{"compound": "Fe3Pt3Sb2As", "space_group": "P-6", "method": "GGA-PBEsol", "remark": "without LO-TO splitting", "top optical phonon [cm-1]": 250}
{"compound": "SrAgP", "space_group": "P-6m2", "method": "GGA-PBEsol", "remark": "without LO-TO splitting", "top optical phonon [cm-1]": 253}
{"compound": "LiSr2NS", "space_group": "P4/mmm", "method": "PBEsol+D3", "remark": "without LO-TO splitting", "top optical phonon [cm-1]": 646}
{"compound": "ordered GaP0.25As0.75", "space_group": "I-42m", "method": "PET-OMAD-S (machine-learned potential)", "remark": "without LO-TO splitting", "top optical phonon [cm-1]": 344}
{"compound": "La4O", "space_group": "Pm-3m", "system": "-2.4% biaxial strain in the (110) plane, other dimensions held", "method": "HSE06", "remark": "without LO-TO splitting", "top optical phonon [cm-1]": 280}
{"compound": "In3GaSe2S2", "space_group": "R3m", "system": "at 3 GPa", "method": "rVV10", "remark": "without LO-TO splitting", "top optical phonon [cm-1]": 287}
{"compound": "cubic BaFeO3", "space_group": "Pm-3m", "system": "at 6 GPa", "method": "r²SCAN", "remark": "without LO-TO splitting", "top optical phonon [cm-1]": 474}
{"compound": "LiRh2In", "space_group": "Fm-3m", "method": "GGA-PBEsol", "remark": "without LO-TO splitting", "top optical phonon [cm-1]": 388}
{"compound": "Ta2CrIr", "space_group": "P4/mmm", "system": "-3.6% biaxial strain in the (001) plane", "method": "r²SCAN", "remark": "without LO-TO splitting", "top optical phonon [cm-1]": 286}
{"compound": "Sc2GeTe", "space_group": "P63/mmc", "system": "+3.6% uniaxial strain along [11-20]", "method": "MACE-MPA-0 (machine-learned potential)", "remark": "without LO-TO splitting", "top optical phonon [cm-1]": 243}
{"compound": "α-Ti", "space_group": "P63/mmc", "method": "MACE-MPA-0 (machine-learned potential)", "remark": "without LO-TO splitting", "top optical phonon [cm-1]": 115}
{"compound": "RbCO3", "space_group": "R-3c", "system": "-3.6% biaxial strain in the (11-20) plane", "method": "GGA-PBEsol", "remark": "doubtful: the result may have an error that comes from the set-up or the analysis; without LO-TO splitting", "top optical phonon [cm-1]": 1440}
{"compound": "Dy2CuAu", "space_group": "Fm-3m", "method": "PET-OMat-S (machine-learned potential)", "remark": "without LO-TO splitting", "top optical phonon [cm-1]": 113}
{"compound": "SrLaPd2Sb2", "space_group": "P-3m1", "method": "HSE12s", "remark": "without LO-TO splitting", "top optical phonon [cm-1]": 192}
{"compound": "YScGa2N4", "space_group": "P4/mmm", "method": "r²SCAN", "remark": "without LO-TO splitting", "top optical phonon [cm-1]": 632}
{"compound": "rock-salt GaN", "space_group": "Fm-3m", "system": "+4.5% biaxial strain in the (110) plane, other dimensions held", "experimental value": "unstrained GaN (F-43m): highest zone-centre phonon 552 cm⁻¹", "method": "HSE06", "remark": "without LO-TO splitting", "top optical phonon [cm-1]": 168}
{"compound": "La3Zr2N4", "space_group": "P-3m1", "method": "GGA-PBEsol", "remark": "without LO-TO splitting", "top optical phonon [cm-1]": 513}
{"compound": "Ca2N2F", "space_group": "C2/c", "method": "GGA-PBEsol", "remark": "without LO-TO splitting", "top optical phonon [cm-1]": 1269}
{"compound": "In2Ga2AsP2Sb", "space_group": "P2", "system": "-2% biaxial strain in the (100) plane", "method": "r²SCAN", "remark": "without LO-TO splitting", "top optical phonon [cm-1]": 322}
{"compound": "Mg2Ni3Si Laves phase", "method": "GGA-PBEsol", "remark": "without LO-TO splitting", "top optical phonon [cm-1]": 436}
{"compound": "IrSiGe", "space_group": "Pmn21", "method": "HSE12", "remark": "without LO-TO splitting", "top optical phonon [cm-1]": 460}
{"compound": "BaLaGa2O6", "space_group": "Fm-3m", "method": "GGA-PBEsol", "remark": "without LO-TO splitting", "top optical phonon [cm-1]": 714}
{"compound": "MgHgSe2", "space_group": "P-4m2", "method": "PET-OMat-S (machine-learned potential)", "remark": "without LO-TO splitting", "top optical phonon [cm-1]": 265}
{"compound": "CuPS3", "space_group": "P42/mnm", "system": "at 8 GPa", "method": "GGA-PBEsol", "remark": "without LO-TO splitting", "top optical phonon [cm-1]": 584}
{"compound": "CGe2Si5", "space_group": "I-42m", "method": "GFN1-xTB (tight binding)", "remark": "without LO-TO splitting", "top optical phonon [cm-1]": 515}
{"compound": "Rb2Ca2PAs", "space_group": "P4mm", "method": "PET-OMat-S (machine-learned potential)", "remark": "without LO-TO splitting", "top optical phonon [cm-1]": 227}
{"compound": "NbF2Cl2", "space_group": "P2/c", "system": "at 4.5 GPa", "method": "HSE06+D3(BJ)", "remark": "without LO-TO splitting", "top optical phonon [cm-1]": 538}
{"compound": "Y2Zr2GeSi", "space_group": "P4mm", "method": "PET-OMat-S (machine-learned potential)", "remark": "without LO-TO splitting", "top optical phonon [cm-1]": 256}
{"compound": "ZrNbCN", "space_group": "P4/mmm", "method": "r²SCAN", "remark": "without LO-TO splitting", "top optical phonon [cm-1]": 577}
{"compound": "Zr3Pt4As4", "space_group": "I-42m", "method": "PET-OMAD-S (machine-learned potential)", "remark": "without LO-TO splitting", "top optical phonon [cm-1]": 238}
{"compound": "Mg2Sc2MoWO8", "space_group": "C2/m", "method": "HSE06", "remark": "not the ground state; without LO-TO splitting", "top optical phonon [cm-1]": 659}
{"compound": "HfZrPtS6", "space_group": "P3m1", "method": "rVV10", "remark": "without LO-TO splitting", "top optical phonon [cm-1]": 335}